Formula, Symmetry, Case, measured, Method, Remark, Calculated energy band gap [eV]
CdZnSnGeO₆, R3, -, -, DFT-HSE06, -, 3.12
MgZnO₂, P3m1, -, "Mg0.5Zn0.5O (alloy): band gap = 4.5 eV (film, metastable solid solution)", PW91, -, 1.84
wurtzite boron monophosphide, P6₃mc, "(11-20) facet, 9.5 Å film", "bulk BP (zinc blende, F-43m): band gap = 2.0 eV", HSEsol, -, 1.86
rock-salt silver monobromide, Fm-3m, -, "band gap = 2.5 eV (powder, UV-vis diffuse reflectance)", DFT-r2SCAN, -, 1.19
kesterite Cu2ZnSnSe4, I-4, -, "band gap = 0.96 eV (300 K, direct, optical absorption)", MS2, -, 0.00
PdSe₂ (palladium diselenide), Pa-3, -, "PdSe2 (layered pentagonal, Pbca): band gap = 0.49 eV (300 K, photoconductor spectral response)", WC, -, 0.00
TiGeSi, C2/c, "(010) facet, 8.4 Å film", -, DFT (LDA), -, 0.00
La₂Pd₃PtGa₃Al₃, P3m1, -, -, DFT-PBE, -, 0.00
3C-carborundum, F-43m, "(110) facet, 7.7 Å film, hydrogen-capped", "bulk SiC (3C, F-43m): band gap = 2.4 eV (300 K)", HSE06@PBE, -, 3.04
C14 YOs2, P63/mmc, "(10-10) surface, 4.5 Å film", "bulk YOs2 (C14, P63/mmc): band gap = 0 eV (a metal, no gap)", DFT-r2SCAN, -, 0.00
SnSiGe₂O₈, P-1, -, -, GW (G0W0 from PBEsol), -, 2.54
ZnCdSeTe, Cm, -, -, DFT-PBE, doubtful: the gap is so narrow that the bands may be crossed or inverted, 0.09
K₂ClBr, R-3m, -, -, DFT-PBE, -, 4.50
LiAlH₄ (lithium alanate), P-43m, -, -, DFT-HSE06, -, 5.05
LaAgZnAs₂, P3m1, "(11-20) facet, 6.4 Å film", -, HSE06@PBE, -, 0.97
matlockite-type BaFI, P4/nmm, "(100) facet, 4.6 Å film", -, HSE06@PBE, -, 5.02
SrAl₂Si₂, P-3m1, "(11-20) facet, 6.3 Å film", -, DFT-r2SCAN, doubtful: so small a gap may close between the k-points, 0.02
wurtzite tin monocarbide, -, "(11-20) facet, 5.3 Å film, hydrogen-capped", -, DFT-PBEsol, -, 2.93
GeSi₂N₄, P2₁/m, "(010) facet, 4.4 Å film", -, HSE06@PBE, -, 1.91
ZnTe (zinc telluride), -, "(110) facet, 4.3 Å film", bulk ZnTe (F-43m): band gap = 2.39 eV (2 K), DFT-HSE06, -, 3.23
Ag, R-3m, "(0001) surface, 7.0 Å film", "bulk Ag (phase not stated): band gap = 0 eV (a metal, no gap)", DFT-PBE, -, 0.00
Au₄Cu, R-3m, "(10-11) facet, 10.1 Å film", -, DFT-r2SCAN, -, 0.00
GaP (gallium monophosphide), R-3m, "(11-20) facet, 7.8 Å film", "bulk GaP (zinc blende, F-43m): band gap = 2.26 eV (indirect)", PBE+D3(BJ), -, 0.99
Mg₃Zn₂CdTe₆, P31m, -, -, HSE06@PBE, -, 2.16